a learned potential, on a structure that the potential relaxed and DFT didn't predicts that Ba2TiO4 [P31] has an equilibrium volume V_0 from ML force field relaxation only (no DFT relaxation) of 18.98 Å^3/atom, a MLIP formation energy (MLIP-relaxed structure, no DFT relaxation) of -3.139 eV atom⁻¹ and a ML-potential decomposition energy (negative if stable, structure relaxed by the potential and not by DFT) of 184 meV/atom. Measurements on Ba2TiO4 (P21/c) find a volume of 17.65 Å³/atom (diffraction) and a formation enthalpy of -2243 kJ/mol.
a learned potential, on a structure that the potential relaxed and DFT didn't gives Ta8AgAu [P4/mmm] an equilibrium volume V_0 from ML force field relaxation only (no DFT relaxation) of 17.73 Å^3/atom, a MLIP formation energy (MLIP-relaxed structure, no DFT relaxation) of 0.070 eV atom⁻¹ and a ML-potential decomposition energy (negative if stable, structure relaxed by the potential and not by DFT) of 120 meV/atom.
a learned potential, on a structure that the potential relaxed and DFT didn't predicts that indium hafnium sulfide (InHfS2) [R-3m, no. 166] has an equilibrium volume V_0 from ML force field relaxation only (no DFT relaxation) of 22.94 Å^3/atom, a MLIP formation energy (MLIP-relaxed structure, no DFT relaxation) of -1.275 eV atom⁻¹ and a ML-potential decomposition energy (negative if stable, structure relaxed by the potential and not by DFT) of 73 meV/atom.
a learned potential, on a structure that the potential relaxed and DFT didn't gives intermetallic Ni4Hg2ZnAl2 [I4/mmm, no. 139] an equilibrium volume V_0 from ML force field relaxation only (no DFT relaxation) of 13.47 Å^3/atom, a MLIP formation energy (MLIP-relaxed structure, no DFT relaxation) of -0.353 eV atom⁻¹ and a ML-potential decomposition energy (negative if stable, structure relaxed by the potential and not by DFT) of 44 meV/atom.